Simulation summary

With MACE-MPA-0 (machine-learned potential), we obtain for InScYN₃ (P3m1) a polycrystalline shear modulus in the Voigt-Reuss-Hill approximation of 95.36 GPa, a Young's modulus (Voigt–Reuss–Hill average) of 239.2 GPa, an elastic constant C11 of 326.1 GPa, an elastic constant C12 of 106.3 GPa, an elastic constant C13 of 80.55 GPa and an elastic constant C33 of 281.2 GPa. Calculations on VNbS4 (Cmmm) with PBE yield a density of electronic states g(E) within roughly 0.2 eV on either side of the Fermi level of 0.705 states/eV per atom, a spin polarization ratio near the Fermi energy of 24.68 % and a largest atomic spin magnetic moment of 0.846 μ_B. With PBEsol, we obtain for VMnSr₂O₆ (P4/mmm) a density of electronic states g(E) within roughly 0.2 eV on either side of the Fermi level of 0.205 states/eV per atom, a spin polarization ratio near the Fermi energy of -25.13 % and a largest atomic spin magnetic moment of 2.687 μ_B. Calculations on SnSi11 (Cm) (at 8 GPa) with BLYP (remark: doubtful: the gap is so narrow that the bands may be crossed or inverted) yield a calculated lowest direct band-gap energy E_dir of 0.097 eV. With MACE-MPA-0 (machine-learned potential), we obtain for L12 Pt3Zn (Pm-3m) a volume of 15.1 Å^3/atom. When Pt3Zn (Pm-3m) is measured, the volume is 14.75 Å³/atom (diffraction). Calculations on YSi₂TaO₈ (I-4m2) with r²SCAN+D3(BJ)-ATM yield a frequency of the lowest Γ-point optical mode (negative values denote imaginary frequencies) of 118.9 cm^-1. With PBEsol, we obtain for B4As3Sb (Cm) (-3% biaxial strain in the (001) plane, other dimensions held) (remark: doubtful) a relative permittivity ε_r (electronic contribution, averaged over directions) of 10.17 and a directionally averaged long-wavelength refractive index of 3.189. With SevenNet-0 (machine-learned potential), we obtain for SnGeO4 (Cmmm) a polycrystalline shear modulus in the Voigt-Reuss-Hill approximation of 97.61 GPa, a Young's modulus (Voigt–Reuss–Hill average) of 251.2 GPa, a Poisson's ratio (Hill) of 0.287, a longitudinal sound velocity v_l (polycrystalline) of 7.179 km/s, a polycrystalline shear wave velocity of 3.924 km/s and a Θ_D (elastic) of 583.2 K. With PET-MAD-S 1.6 (machine-learned potential), we obtain for SnSi3O8 (C2/m) (-1% uniaxial strain along [010]) a strain-induced change in total energy of 1.394 meV per atom and an applied uniaxial stress (σ > 0 for tension) of -5.242 GPa. With mBJ, we obtain for CaAgAs (P63/mmc) (+3% uniaxial strain along [11-20], other dimensions held) a calculated band gap of 0.21 eV. Calculations on PdLi (Pm-3m) (lattice fixed to that of MgPd) with PBE yield an elastic constant C44 of 25.89 GPa and a Poisson's ratio (Hill) of 0.276. Calculations on a two-dimensional crystal of WMo₃S₈ (isotropic in-plane strain of +0.8%) with PBE yield a strain-induced change in total energy of 1.700 meV per atom and a mean normal membrane stress (tension positive) of 1.295 N/m.